Calculated properties

Ir3 Se8 in R-3 was studied in DFT (PBEsol), where its volume equals 19.2 Å³ per atom.

ZrPt2S2Te4 in P3m1 was studied in optB88-vdW, where its volume equals 25.5 Å³ per atom.

Ba1 N8 O1 Si6 in Imm2 (-1.2% biaxial strain in the (001) plane) was studied in r2SCAN meta-GGA, where its static dielectric constant equals 11.3.

arsenic trioxide (As2O3) in P31c (at 10 GPa) was studied in MACE-MPA-0 (machine-learned potential), where its volume equals 12.6 Å³ per atom. Measurements on As2O3 (P21/c) at ambient pressure find a volume of 15.30 Å³/atom (diffraction).